Pt6ZnAl (P4/mmm), on the lattice of Pt6ZnSn by PBE → density of states N(E) averaged over approximately E_F ± 0.2 eV 0.839 states/eV per atom
hexagonal Pt2Mn3W3 (P-6m2), under biaxial strain of +3% in the (11-20) plane by LDA → density of states N(E) averaged over approximately E_F ± 0.2 eV 0.971 states/eV per atom
NiSb (Fm-3m) by rSCAN → density of states N(E) averaged over approximately E_F ± 0.2 eV 0.616 states/eV per atom, average v_F 9.214 10⁵ m/s, total-energy difference E − E_P63/mmc 302.9 meV atom⁻¹
orthorhombic Ga3Au (Amm2), biaxially strained by +4.5% in the (001) plane, cell otherwise fixed by r²SCAN → density of states N(E) averaged over approximately E_F ± 0.2 eV 0.377 states/eV per atom
AuFe (R-3m), on the lattice of NiFe by PBEsol → density of states N(E) averaged over approximately E_F ± 0.2 eV 0.835 states/eV per atom, average v_F 4.029 10⁵ m/s, degree of spin polarisation around E_F -34.15 %, highest spin magnetic moment among all atomic sites 2.077 μ_B [measured: AuFe (P4/mmm): ordered moment = 2.5 μB (film, for Fe)]
Sc3CoBC3 (Cm), +1.5% uniaxial strain along [100] by PBEsol → density of states N(E) averaged over approximately E_F ± 0.2 eV 0.419 states/eV per atom
trigonal MoNbN2 (P-3m1), under biaxial strain of +1% in the (0001) plane by AM05 → density of states N(E) averaged over approximately E_F ± 0.2 eV 0.388 states/eV per atom, average v_F 6.018 10⁵ m/s, strain-induced change in total energy 4.664 meV atom⁻¹, average in-plane stress (tensile positive) 6.901 GPa
tetragonal PbOS (P4/nmm), using the MoOS cell parameters by LDA → density of states N(E) averaged over approximately E_F ± 0.2 eV 0.537 states/eV per atom